crystal, space group, case, functional, volume [Å³ per atom], measured
MgZn2O3, C2/m, +1.5% biaxial strain in the (001) plane, PBEsol, 9.8, -
AlAsGa5P5, No. 8, -, PBE, 21.9, -
CuF4Sb, No. 65, pressure: 6 GPa, PET-MAD-S 1.6 (machine-learned potential), 13.8, -
NaGaTe2 (sodium gallium telluride), No. 140, -, LDA, 27.1, -
Ta-Ru compound TaRu3, No. 221, uniaxial strain ε = +0.5% along [110], PBEsol, 14.3, -
S5SeZn6, No. 156, "biaxial ε∥ = +0.75%, (0001) plane", PET-OMat-S (machine-learned potential), 21.0, -
Au-Cu-In compound Au2CuIn, No. 123, "biaxial ε∥ = +1%, (001) plane", PET-MAD-S 1.6 (machine-learned potential), 17.0, -
Nb2S5, I4/mmm, -, PET-OMAD-S (machine-learned potential), 33.7, -
SiO2, Fd-3m, +2.4% uniaxial strain along [001], Vashishta (force field), 17.4, unstrained SiO2 (Fd-3m): volume 15.04 Å³/atom (diffraction)
chalcopyrite CdSb2Sn, -, "biaxial ε∥ = -0.75%, (001) plane", PET-MAD-S 1.6 (machine-learned potential), 34.7, -
K3TaNb2O9 (potassium tantalum niobium oxide), No. 8, "biaxial ε∥ = +1%, (100) plane", PBEsol, 12.9, -
GaAlNP, R3m, -, rev-vdW-DF2, 15.7, -
Hf5S2Se8, P-3m1, +3% biaxial strain in the (0001) plane, PBE+D3(BJ), 24.8, -
WP2, C2/m, -1.5% uniaxial strain along [010], PET-MAD-S 1.6 (machine-learned potential), 14.6, unstrained WP2 (C2/m): volume 14.60 Å³/atom (diffraction)
Li2CuAs (lithium copper arsenide), No. 225, -, PBE+D4, 13.1, -
Sr2NbHfO6 (strontium niobium hafnium oxide), No. 123, -, MACE-MPA-0 (machine-learned potential), 13.9, -